| formula | space group | case | experimental value | functional | remark | result |
|---|---|---|---|---|---|---|
| Ga3Au6Sr2 | R-3c, No. 167 | substitutional Al on the Ga site (AlGa), substituted fraction x = 1/12 | - | GGA-PBEsol | - | D(E) averaged from about 0.4 eV below to about 0.4 eV above E_F 0.344 states/eV per atom |
| Pt2Ti | - | (010) thin film, ≈8 Å thick, Pt → Ni substitution at the outermost Pt sites | - | GGA-PBEsol | - | net spin moment 0.14 μB per atom |
| MoNi2Zn | P4/mmm | (110) surface, 9.3 Å film | - | r²SCAN | - | D(E) averaged from about 0.2 eV below to about 0.2 eV above E_F 0.732 states/eV per atom |
| CoIrTa | P63/mmc, No. 194 | - | - | MACE-MPA-0 (machine-learned potential) | - | C44 113.0 GPa; Poisson's ratio from the Hill-averaged bulk and shear moduli 0.317 |
| TiCoNiZn | F-43m | neutral Zn vacancy, 32-atom cell | - | GGA-PBEsol | - | D(E) averaged from about 0.4 eV below to about 0.4 eV above E_F 0.738 states/eV per atom |
| Ba2SrSeO6 | Fm-3m | (110) surface, 5.9 Å film | - | r²SCAN | - | electron affinity (EA) 2.34 eV |
| VTa7C8 | P-1, No. 2 | neutral C vacancy (Vac_C) (site 3 of 4), 32 atoms per supercell, pure elements as reference | - | MACE-MPA-0 (machine-learned potential) | - | defect formation enthalpy ΔH_f 0.18 eV |
| PtNi2Si3 | R3m | Bi substituting for Si (site 1 of 3), 1 in 12 | - | GGA-PBEsol | - | substitutional energy 1.63 eV |
| USeO5 | P21/m | - | - | HSE06+D3(BJ) | - | calculated energy band gap 4.08 eV |
| Ir3TiLa2Si4 | P-4m2, No. 115 | - | - | r2SCAN+SOC | - | D(E) averaged from about 0.4 eV below to about 0.4 eV above E_F 0.593 states/eV per atom |
| SnCrAgSe4 | Imma, No. 74 | - | - | GGA-PBEsol | - | net spin moment 0.42 μB per atom |
| AlGaSe2 | Cm | - | - | PET-OMat-S+D3(BJ) (machine-learned potential) | - | K_0 31 GPa |
| In5BAs6 | Pm | - | - | PET-OMAD-S (machine-learned potential) | - | volume per atom 25.4 Å³/atom |
| cubic perovskite NbBaO3 | - | substitutional Ta on the Nb site (TaNb), substituted fraction x = 1/8 | - | v2-sregTM | doubtful: the k-mesh, or the interpolation on it, may be too coarse | D(E) averaged from about 0.4 eV below to about 0.4 eV above E_F 0.287 states/eV per atom |
| Sn4Zn3AgCa2 | C222, No. 21 | substitutional Pb on the Sn site (PbSn) (site 2 of 3), substituted fraction x = 1/12 | - | optB86b-vdW | doubtful: it includes the strain energy of another functional's geometry | substitutional energy 0.37 eV |
| AuLaO | P4/nmm, No. 129 | (101) face, 7.0 Å slab | - | r²SCAN | - | electron affinity (EA) 2.86 eV |
| NaAu3HfTe4 | P-43m | neutral Au vacancy, 36-atom cell | - | HSE | - | calculated widest DOS gap near the Fermi level E_F 1.471 eV; calculated highest occupied to lowest unoccupied eigenvalue gap 0.000 eV |
| Sc3MgN | P1, No. 1 | - | - | r²SCAN | - | D(E) averaged from about 0.4 eV below to about 0.4 eV above E_F 0.873 states/eV per atom |
| LaPdZn | Pnma | - | - | HSE | - | D(E) averaged from about 0.4 eV below to about 0.4 eV above E_F 0.510 states/eV per atom |
| full-Heusler AlFeCo2 | - | substitutional Ga on the Al site (GaAl), substituted fraction x = 1/8 | - | r²SCAN | - | length of lattice vector a 5.661 Å; doped-site bond distance d_avg, averaged over the 8 nearest neighbours 2.455 Å; relative change in volume per atom 0.094 % |
| Sn2Si5C6Ge | R3m, No. 160 | substitutional N on the C site (NC) (site 4 of 6), substituted fraction x = 1/18 | - | LDA | doubtful: it includes the strain energy of another functional's geometry | substitutional energy -0.56 eV |
| Al9Cu2Pt4 | P3m1, No. 156 | substitutional Hg on the Al site (HgAl) (site 6 of 9), substituted fraction x = 1/27 | - | r2SCAN+SOC | - | D(E) averaged from about 0.4 eV below to about 0.4 eV above E_F 0.189 states/eV per atom |
| powellite (MoCaO4) | - | substitutional As on the O site (AsO), substituted fraction x = 1/16 | undoped MoCaO4 (I41/a): band gap 3.87 eV (powder, optical band gap) | HSE | - | calculated widest DOS gap near the Fermi level E_F 1.356 eV; calculated highest occupied to lowest unoccupied eigenvalue gap 1.356 eV; total magnetization of the cell 1 μ_B; maximum atom-resolved spin moment 0.355 μ_B |
| AlTi2HfN | Cmcm, No. 63 | - | - | SevenNet-l3i5 (machine-learned potential) | - | E_f -1.01 eV/atom |